First-principles data

tetragonal Ga4 La1 (I4/mmm, No. 139) by r2SCAN meta-GGA => D_calc 6.788 g cm⁻³, mean nearest-neighbour distance 2.700 angstrom, lattice parameter along the a axis 4.505 angstrom, c-axis lattice parameter 10.07 angstrom, ⟨d⟩ from the La site to its 16 NNs 3.397 angstrom
rhombohedral Mg2 Mn5 Se2 Te5 (R3m, No. 160) by r2SCAN meta-GGA (remark: not the ground state) => D_calc 4.331 g cm⁻³, mean nearest-neighbour distance 2.683 angstrom, lattice parameter along the a axis 4.425 angstrom, c-axis lattice parameter 75.91 angstrom, ⟨d⟩ from the Mn site to its 4 NNs 2.718 angstrom
cubic Gd3 Mg1 O1 (Pm-3m, No. 221) by DFT (PBEsol) (remark: not the ground state) => D_calc 7.585 g cm⁻³, mean nearest-neighbour distance 2.611 angstrom, lattice parameter along the a axis 4.822 angstrom, ⟨d⟩ from the Gd site to its 2 NNs 2.411 angstrom
HgZn8 (I4/mmm) by r2SCAN meta-GGA => D_calc 8.711 g cm⁻³, mean nearest-neighbour distance 2.678 angstrom, lattice parameter along the a axis 8.372 angstrom, c-axis lattice parameter 3.937 angstrom, ⟨d⟩ from the Hg site to its 12 NNs 2.858 angstrom
orthorhombic B4 Ti1 V1 (Immm, No. 71) by r2SCAN meta-GGA => D_calc 4.842 g cm⁻³, mean nearest-neighbour distance 1.931 angstrom, lattice parameter along the a axis 3.007 angstrom, length of lattice vector b 5.202 angstrom, c-axis lattice parameter 6.228 angstrom, ⟨d⟩ from the Ti site to its 12 NNs 2.332 angstrom
hexagonal Al1 As1 Ca3 O3 (P63/mmc, No. 194) by r2SCAN meta-GGA => D_calc 2.857 g cm⁻³, mean nearest-neighbour distance 2.113 angstrom, lattice parameter along the a axis 5.543 angstrom, c-axis lattice parameter 11.80 angstrom, ⟨d⟩ from the Al site to its 3 NNs 1.664 angstrom
TiNb4 (R-3m) by DFT (PBEsol) => D_calc 8.051 g cm⁻³, mean nearest-neighbour distance 2.750 angstrom, lattice parameter along the a axis 4.648 angstrom, c-axis lattice parameter 13.88 angstrom, ⟨d⟩ from the Nb site to its 8 NNs 2.819 angstrom
Ti2ZrNi (P4/mmm) by r2SCAN meta-GGA => D_calc 6.162 g cm⁻³, mean nearest-neighbour distance 2.708 angstrom, lattice parameter along the a axis 3.061 angstrom, c-axis lattice parameter 7.066 angstrom, ⟨d⟩ from the Zr site to its 14 NNs 3.091 angstrom
orthorhombic ZnP2 (zinc diphosphide) (Pna21, No. 33) by r2SCAN meta-GGA => D_calc 3.585 g cm⁻³, mean nearest-neighbour distance 2.234 angstrom, lattice parameter along the a axis 9.229 angstrom, length of lattice vector b 5.108 angstrom, c-axis lattice parameter 5.004 angstrom, average distance d_avg from Zn to the 4 nearest atoms 2.375 angstrom [expt.: ZnP2 (β, monoclinic, P21/c): density = 3.55 g/cm³]
hexagonal Ag1 Rb1 Te1 (P63/mmc, No. 194) by HSE06 hybrid DFT => D_calc 5.052 g cm⁻³, mean nearest-neighbour distance 3.131 angstrom, lattice parameter along the a axis 4.827 angstrom, c-axis lattice parameter 10.46 angstrom, ⟨d⟩ from the Rb site to its 12 NNs 3.821 angstrom
tetragonal Mg2 Na1 P2 Rb1 (P4mm, No. 99) by DFT (PBEsol) => D_calc 2.478 g cm⁻³, mean nearest-neighbour distance 2.832 angstrom, lattice parameter along the a axis 4.359 angstrom, c-axis lattice parameter 7.723 angstrom, ⟨d⟩ from the Rb site to its 13 NNs 3.627 angstrom
rhombohedral Mg4 S1 Se1 Te2 (R3m, No. 160) by DFT (PBEsol) => D_calc 3.369 g cm⁻³, mean nearest-neighbour distance 2.595 angstrom, lattice parameter along the a axis 4.311 angstrom, c-axis lattice parameter 42.58 angstrom, ⟨d⟩ from the Mg site to its 4 NNs 2.653 angstrom
cubic In1 Ni1 Sc1 Zn1 (F-43m, No. 216) by r2SCAN meta-GGA => D_calc 7.274 g cm⁻³, mean nearest-neighbour distance 2.761 angstrom, lattice parameter along the a axis 6.376 angstrom, ⟨d⟩ from the Zn site to its 8 NNs 2.761 angstrom
orthorhombic Al1 N4 Sc3 (Cmmm, No. 65) by r2SCAN meta-GGA => D_calc 4.245 g cm⁻³, mean nearest-neighbour distance 2.175 angstrom, lattice parameter along the a axis 6.203 angstrom, length of lattice vector b 8.834 angstrom, c-axis lattice parameter 3.111 angstrom, ⟨d⟩ from the Al site to its 6 NNs 2.150 angstrom
cubic Ir1 P1 S1 (P213, No. 198) by r2SCAN meta-GGA => D_calc 9.315 g cm⁻³, mean nearest-neighbour distance 2.232 angstrom, lattice parameter along the a axis 5.667 angstrom, ⟨d⟩ from the P site to its 4 NNs 2.302 angstrom [expt.: Ir1 P1 S1 (pyrite type): density = 9.4 g/cm³ (298 K, X-ray density)]
In2Ga2S2TeSe (Pm) by DFT (PBEsol) => D_calc 5.466 g cm⁻³, mean nearest-neighbour distance 2.452 angstrom, length of lattice vector b 3.973 angstrom, c-axis lattice parameter 10.43 angstrom, conventional unit cell angle β 90.70 degrees, average distance d_avg from Se to the 3 nearest atoms 2.557 angstrom
orthorhombic GaNbO4 (gallium niobate) (Cmcm, No. 63) by r2SCAN meta-GGA => D_calc 5.011 g cm⁻³, mean nearest-neighbour distance 1.860 angstrom, lattice parameter along the a axis 5.753 angstrom, length of lattice vector b 8.636 angstrom, c-axis lattice parameter 6.046 angstrom, ⟨d⟩ from the Nb site to its 4 NNs 1.858 angstrom
tetragonal Al1 Cu1 Ni4 P1 (P4/mmm, No. 123) by r2SCAN meta-GGA => D_calc 7.405 g cm⁻³, mean nearest-neighbour distance 2.311 angstrom, lattice parameter along the a axis 3.605 angstrom, c-axis lattice parameter 6.149 angstrom, ⟨d⟩ from the Cu site to its 12 NNs 2.534 angstrom
GeSi4C5 (R3m) by r2SCAN meta-GGA => D_calc 3.822 g cm⁻³, mean nearest-neighbour distance 1.890 angstrom, lattice parameter along the a axis 3.111 angstrom, c-axis lattice parameter 38.11 angstrom, ⟨d⟩ from the Ge site to its 4 NNs 1.943 angstrom
tetragonal Bi1 Li1 O6 Ti2 (P4mm, No. 99) by r2SCAN meta-GGA => D_calc 5.336 g cm⁻³, mean nearest-neighbour distance 1.902 angstrom, lattice parameter along the a axis 5.298 angstrom, ⟨d⟩ from the Li site to its 8 NNs 2.505 angstrom
rhombohedral In1 P1 S1 Sn1 (R3m, No. 160) by r2SCAN meta-GGA => D_calc 4.714 g cm⁻³, mean nearest-neighbour distance 2.609 angstrom, lattice parameter along the a axis 4.594 angstrom, c-axis lattice parameter 17.14 angstrom, ⟨d⟩ from the P site to its 4 NNs 2.680 angstrom
monoclinic Al2 Ca3 Ga1 O14 Si2 Ta1 (C2, No. 5) by HSE06 hybrid DFT => D_calc 4.209 g cm⁻³, mean nearest-neighbour distance 1.797 angstrom, lattice parameter along the a axis 13.96 angstrom, length of lattice vector b 8.076 angstrom, c-axis lattice parameter 4.935 angstrom, conventional unit cell angle β 90.34 degrees
cubic Cs2 H6 Sn1 (Fm-3m, No. 225) by r2SCAN meta-GGA => D_calc 3.626 g cm⁻³, mean nearest-neighbour distance 2.162 angstrom, lattice parameter along the a axis 8.944 angstrom, ⟨d⟩ from the Cs site to its 12 NNs 3.183 angstrom
Ti2AuAgAl2 (P-6m2) by DFT (PBEsol) => D_calc 7.842 g cm⁻³, mean nearest-neighbour distance 2.642 angstrom, lattice parameter along the a axis 4.423 angstrom, c-axis lattice parameter 5.681 angstrom, ⟨d⟩ from the Au site to its 11 NNs 2.810 angstrom
tetragonal Fe2 Pd2 Sc3 Zr1 (I4mm, No. 107) by r2SCAN meta-GGA => D_calc 6.919 g cm⁻³, mean nearest-neighbour distance 2.729 angstrom, lattice parameter along the a axis 4.478 angstrom, c-axis lattice parameter 13.18 angstrom, average distance d_avg from Zr to the 13 nearest atoms 2.918 angstrom, average distance d_avg from Sc to the 13 nearest atoms 2.921 angstrom
cubic Co1 Ge1 Mn2 (F-43m, No. 216), -3% biaxial strain in the (001) plane by r2SCAN meta-GGA (remark: doubtful: two programs disagree under PBEsol) => D_calc 7.635 g cm⁻³, mean nearest-neighbour distance 2.578 angstrom, minimum first-shell distance around Mn 2.578 angstrom, maximum distance from Mn to its first-shell neighbors 2.578 angstrom, lattice strain perpendicular to the (001) planes 5.931 %
cubic Au2 Ce1 Mg1 (Fm-3m, No. 225) by DFT (PBEsol) => D_calc 10.93 g cm⁻³, mean nearest-neighbour distance 3.020 angstrom, lattice parameter along the a axis 6.975 angstrom, ⟨d⟩ from the Mg site to its 8 NNs 3.020 angstrom
rhombohedral Na1 Sc1 Se2 (R-3m, No. 166) by r2SCAN meta-GGA => D_calc 4.082 g cm⁻³, mean nearest-neighbour distance 2.789 angstrom, lattice parameter along the a axis 3.930 angstrom, c-axis lattice parameter 20.61 angstrom, ⟨d⟩ from the Na site to its 6 NNs 2.973 angstrom [expt.: a = 3.919 Å (single crystal, single-crystal XRD)]
trigonal Cd5 Mg1 S4 Se2 (P-3m1, No. 164) by r2SCAN meta-GGA => D_calc 5.820 g cm⁻³, mean nearest-neighbour distance 2.735 angstrom, lattice parameter along the a axis 3.883 angstrom, c-axis lattice parameter 19.07 angstrom, ⟨d⟩ from the Mg site to its 6 NNs 2.665 angstrom
cubic Ga1 Ge3 Ni4 (Im-3m, No. 229) by r2SCAN meta-GGA => D_calc 8.742 g cm⁻³, mean nearest-neighbour distance 2.526 angstrom, lattice parameter along the a axis 5.833 angstrom, ⟨d⟩ from the Ga site to its 8 NNs 2.526 angstrom
SrLi3 (Pm-3m) by DFT (PBEsol) => D_calc 1.465 g cm⁻³, mean nearest-neighbour distance 3.515 angstrom, average distance d_avg from Sr to the 12 nearest atoms 3.515 angstrom, average distance d_avg from Li to the 12 nearest atoms 3.515 angstrom
monoclinic C3 Ge1 Si4 (Cm, No. 8) by r2SCAN meta-GGA => D_calc 3.558 g cm⁻³, mean nearest-neighbour distance 1.847 angstrom, lattice parameter along the a axis 11.15 angstrom, length of lattice vector b 3.204 angstrom, c-axis lattice parameter 5.872 angstrom, conventional unit cell angle β 100.6 degrees